Task: estimate the MACE-MPA-0 (machine-learned potential) result for ordered SrCuSi0.5Ge2.5 in Amm2.
Answer: formation energy -0.3 eV per atom

Q: What does HSE06 give for NbCu2CoAl2 in Pmma (-2% uniaxial strain along [010])?
A: The average DOS within approximately ±0.4 eV of the Fermi level is 0.375 states/eV per atom, the E_strain is 1.694 meV per atom and the uniaxial tensile stress (negative in compression) is -2.334 GPa.

Q: What does GGA-PBEsol give for RaMnTeO6 in P312?
A: The C33 is 127.3 GPa, the C44 is 36.80 GPa, the maximum spin magnetic moment on a single atom is 2.675 μ_B, the E_MAE (easy axis > 0) is -0.006 meV per atom, the magnetocrystalline anisotropy energy density (positive for an easy axis) is -0.063 MJ/m³ and the orbital moment m_orb of the most strongly magnetic element is -0.025 μ_B.

Q: What does GLLB-SC give for CdPb3SeTe3 in Cm?
A: The m_e* is 0.21 mₑ.

Q: What does rev-vdW-DF2 give for CsLuCl2Br2 in R3m (at 2 GPa)?
A: The calculated bandgap is 4.3 eV.

Q: What does r²SCAN give for Sr2PdLiAs2 in P-6m2 (-0.5% uniaxial strain along [010])?
A: The calculated bandgap is 0.0 eV.

Q: What does BLYP give for W2Si3Ge in Amm2 (-1.2% uniaxial strain along [100])?
A: The average DOS within approximately ±0.2 eV of the Fermi level is 0.111 states/eV per atom.

Q: What does r²SCAN give for Ba3As2Sb in P-62m (-2.4% biaxial strain in the (10-10) plane)?
A: The volume is 38 A^3/atom.

Task: estimate the LC-ωPBE result for CuSO4 in C2/c.
Answer: magnetic moment per atom 0.2 μB per atom

Task: estimate the LDA result for PuSb (plutonium antimonide) in Fm-3m ((001) biaxial strain, ε = +2.25%).
Answer: volume 29 A^3/atom
When unstrained PuSb (Fm-3m) is measured, the volume is 30.15 Å³/atom (diffraction).

Q: What does PET-MAD-S 1.6 (machine-learned potential) give for Hg2Cd2S2TeSe in P4/mmm?
A: The C44 is 23.26 GPa, the Poisson's ratio (Voigt–Reuss–Hill average) is 0.327, the polycrystalline P-wave velocity is 3.450 km s⁻¹, the isotropic aggregate V_S is 1.749 km s⁻¹ and the θ_D^el is 203.8 K.

Task: estimate the EV93 result for ReF6 (rhenium(VI) fluoride) in P-31m.
Answer: magnetic moment per atom 0.1 μB per atom

Q: What does HSE06 give for lead hafnium sulfide (PbHfS3) in R-3 ([11-20]–[0001] shear strain: +2.25%)?
A: The calculated lowest direct bandgap is 2.468 eV, the E_strain is 0.843 meV per atom and the τ is 0.475 GPa.

Task: estimate the HSE06 result for LaYSbBi in R3m.
Answer: average DOS within approximately ±0.2 eV of the Fermi level 0.097 states/eV per atom

Task: estimate the r²SCAN result for zirconium ruthenium silicide (ZrRu6Si5) in Cmmm.
Answer: density 8.827 g/cm³, average nearest-neighbor distance 2.519 angstrom, lattice parameter a 4.200 angstrom, b-axis lattice constant 12.59 angstrom, cell length c 5.962 angstrom and avg. NN distance at the Zr site (14 neighbors) 2.788 angstrom

Task: estimate the r²SCAN result for intermetallic LuCo in Pm-3m.
Answer: density 11.10 g/cm³, average nearest-neighbor distance 2.833 angstrom, lattice parameter a 3.271 angstrom and min. NN distance for Co 2.833 angstrom

Task: estimate the GGA-PBEsol result for C2GaSiTi4 in P-6m2.
Answer: volume 13 A^3/atom

Q: What does HSE06 give for Ba2BrGaO3 in P4/nmm?
A: The volume is 19 A^3/atom.

Task: estimate the r²SCAN result for hafnium carbide (Hf2C) in P-3m1.
Answer: average DOS within approximately ±0.2 eV of the Fermi level 0.618 states/eV per atom and average electron speed at the Fermi level 3.662 10⁵ m/s

Task: estimate the HSE06 result for intermetallic Sr3LiPd3 in Cmcm.
Answer: average DOS within approximately ±0.4 eV of the Fermi level 0.351 states/eV per atom

Task: estimate the r²SCAN+SOC result for intermetallic ScTa2Ga4 in I4/mmm ((001) biaxial strain, ε = +0.75%).
Answer: volume 17 A^3/atom

Task: estimate the LDA result for Al4AsGaN2P4 in Cm (remark: doubtful: it includes the strain energy of another functional's geometry).
Answer: formation energy -0.5 eV per atom

Q: What does WC give for ordered Fe5Al0.5Ga2.5 in Immm?
A: The magnetic moment per atom is 1.2 μB per atom.

Q: What does HSE12s give for B2PSb in P3m1?
A: The calculated lowest direct bandgap is 1.227 eV.